First-principles data

orthorhombic BiMgK [Pnma]
functional: HSE06
computed direct gap Eg^dir: 0.69 eV
computed band gap with SOC: 0.09 eV
expt.: BiMgK (P4/nmm): band gap = 0.02 eV (single crystal, 5.2 K, scanning tunnelling spectroscopy)

tetragonal ordered Hf0.75Zr0.25O2 [P-42m]
functional: r²SCAN
computed direct gap Eg^dir: 5.07 eV

SnTe [Pnma]
functional: HSE06
computed direct gap Eg^dir: 0.94 eV
computed band gap with SOC: 0.37 eV
expt.: SnTe (Fm-3m): band gap = 0.3 eV (0 K); SnTe (phase not stated): band gap = 0.3 eV (4 K, approximate)

hexagonal HfScMgRb3O6 [P-6c2]
functional: HSE06
computed direct gap Eg^dir: 5.50 eV

tetragonal YbCl2 [P42/mnm]
functional: HSE06
computed direct gap Eg^dir: 3.20 eV
computed band gap with SOC: 2.56 eV
crystal density: 4.52 g/cm3
signed distance to the hull of all other phases (positive above): -299 meV/atom
expt.: YbCl2 (Pbca): density = 5.27 g/cm³

triclinic CdNa3SbO5 [P-1]
functional: HSE06
computed direct gap Eg^dir: 3.60 eV

rhombohedral SnHfN2 [R3m]
functional: HSE06
computed direct gap Eg^dir: 2.33 eV

monoclinic PbO [C2/c]
functional: HSE06
computed direct gap Eg^dir: 3.33 eV
crystal density: 8.28 g/cm3
signed distance to the hull of all other phases (positive above): 36 meV/atom
expt.: PbO (P4/nmm): smallest direct gap = 2.84 eV (300 K, optical absorption); PbO (phase not stated): density = 9.5 g/cm³ (given as specific gravity)

monoclinic GeSiS3 [P21/c]
functional: HSE06
computed direct gap Eg^dir: 2.89 eV
computed band gap with SOC: 2.88 eV

orthorhombic HfYRb2O3N [Cmce]
functional: HSE06
computed direct gap Eg^dir: 3.64 eV

ZnSiO2(OH)2 [C2]
functional: HSE06
computed direct gap Eg^dir: 6.29 eV

monoclinic RuCa2Cl6 [C2/m]
functional: HSE06
computed direct gap Eg^dir: 3.50 eV
computed band gap with SOC: 3.47 eV

CsTiO2 [I-42d]
functional: r2SCAN+U
computed direct gap Eg^dir: 1.42 eV
computed band gap with SOC: 1.15 eV

monoclinic ZrCdCu2O4 [P2/c]
functional: HSE06
computed direct gap Eg^dir: 3.14 eV
computed band gap with SOC: 2.78 eV

GdTeBr [Pnma]
functional: HSE06
computed direct gap Eg^dir: 2.86 eV

Cs3Y2I9 [R-3c]
functional: HSE06
computed direct gap Eg^dir: 3.91 eV

tetragonal ordered Mg0.8Cd0.2Te [I-4m2]
functional: HSE06+D3
computed direct gap Eg^dir: 3.01 eV
computed band gap with SOC: 2.73 eV
crystal density: 4.36 g/cm3
signed distance to the hull of all other phases (positive above): 56 meV/atom

AgIn5Te4Se4 [P-42m]
functional: HSE06
computed direct gap Eg^dir: 0.87 eV
computed band gap with SOC: 0.71 eV

tetragonal Cu2AgSbS4 [I-4]
functional: HSE06
computed direct gap Eg^dir: 0.83 eV
computed band gap with SOC: 0.82 eV
crystal density: 4.75 g/cm3
signed distance to the hull of all other phases (positive above): 19 meV/atom

trigonal IrBi18Y5O36 [P-3]
functional: HSE06
computed direct gap Eg^dir: 2.52 eV
computed band gap with SOC: 1.96 eV

monoclinic Eu2B2O5 [P21/c]
functional: HSE06
computed direct gap Eg^dir: 2.22 eV
computed band gap with SOC: 2.01 eV

monoclinic Zr2O3S [P21]
functional: HSE06
computed direct gap Eg^dir: 4.31 eV
computed band gap with SOC: 4.09 eV

orthorhombic BeCd2O3 [Cmc21]
functional: HSE06
computed direct gap Eg^dir: 2.41 eV

tetragonal MnBa3O5 [I4/mcm]
functional: r²SCAN
computed direct gap Eg^dir: 1.11 eV